Computed values

When MgTaNbO6 (magnesium tantalum niobium oxide) (space group P-42_1m) (-1.2% (001) biaxial strain) is calculated with PET-OMat-S (machine-learned potential), the atomic volume is 12 Å3/atom. When 51R-SiC (+2% (0001) biaxial strain) is calculated with PBEsol, the atomic volume is 11 Å3/atom. Experimentally, unstrained SiC (51-layer polytype, R3m) has a volume of 10.34 Å³/atom (diffraction). We ran MACE-MPA-0 (machine-learned potential) on ordered Sn0.375Si0.625 (space group P-43m) (ε_[111] = +1.2%, uniaxial) and found that its atomic volume is 26 Å3/atom. We ran PET-OMat-S (machine-learned potential) on Cs2AgTiF6 (space group Fm-3m) (at 3 GPa) and found that its atomic volume is 17 Å3/atom. We ran PBEsol on PbSiGe2 (space group P3m1) (at 1.5 GPa) and found that its atomic volume is 26 Å3/atom. We ran r2SCAN on matlockite-type BaFI (space group P4/nmm) (ε_[110] = -1.5%, uniaxial) and found that its atomic volume is 29 Å3/atom. Experimentally, unstrained BaFI (P4/nmm) has a volume of 28.74 Å³/atom (diffraction). We ran PBE+D3(BJ) on ordered GaAs0.5Sb0.5 (space group P3m1) and found that its atomic volume is 26 Å3/atom. When InTe (indium telluride) (space group P6_3/mmc) is calculated with LDA, the atomic volume is 34 Å3/atom. Measurements on InTe (Fm-3m) find a volume of 29.22 Å³/atom (diffraction).